Simulation summary

When a neutral Ti vacancy (site 1 of 2) in Ti4TaNb3C8 (space group C2/m) (48-atom cell) is calculated with r2SCAN, the electronic DOS in a window of about ±0.4 eV centered on the Fermi energy is 0.260 states/eV per atom.
We ran WC on HfRuSi (space group Pnma) (remark: doubtful: it includes the strain energy of another functional's geometry) and found that its E_f is -0.93 eV atom⁻¹.
We ran HSE06 on La2Ni2Ga (space group P4/mbm) and found that its electronic DOS in a window of about ±0.2 eV centered on the Fermi energy is 0.505 states/eV per atom.
We ran r2SCAN+SOC on Ca2RuZn6 (space group P-3m1) and found that its mean atomic volume is 17.9 Å^3/atom.
We ran r2SCAN on MgInBi (space group Pnma) (remark: without LO-TO splitting) and found that its highest optical phonon frequency at Γ is 188 cm-1.
When Mg2TiSiN4 (space group Pmn21) is calculated with DD-RSH-CAM, the calculated largest gap near EF is 4.920 eV and the calculated energy gap between occupied and unoccupied states is 4.920 eV.
We ran r2SCAN on a neutral Sn vacancy defect (site 1 of 2) in Pd12AuSn3 (space group P4/mmm) (supercell size: 32 atoms) and found that its electronic DOS in a window of about ±0.4 eV centered on the Fermi energy is 0.799 states/eV per atom.
We ran r2SCAN+D3(BJ) on an atomically thin sheet of ordered Hf0.75Ti0.25Te2 (space group R-3m) (1-layer slab) and found that its workfunction is 4.92 eV.
When lutetium manganite (space group Pnma) is calculated with HSE06 (remark: doubtful), the calculated largest gap near EF is 1.928 eV. As measured, LuMnO3 (P63cm) has a band gap of 1.1 eV (single crystal, onset of optical conductivity).
We ran r2SCAN+rVV10 on a substitutional Bi impurity at the Sn site (site 2 of 3) in Sn5Te7 (space group P-3m1) (1 of 15 replaced) and found that its electronic DOS in a window of about ±0.4 eV centered on the Fermi energy is 0.468 states/eV per atom.
We ran r2SCAN on the (110) surface plane of MgAu2Bi (space group P4/mmm) (film thickness 12.1 Å) and found that its avg. NN distance rNN is 2.870 Å, its extent of the slab's atomic coordinates along the surface normal is 9.688 Å and its minimum interatomic distance is 2.763 Å.
We ran WC on the (010) surface of La6Co2N (space group C2/m) (3.8 Å film) (remark: doubtful: it includes the strain energy of another functional's geometry) and found that its γ_surf is 1.03 J/m2.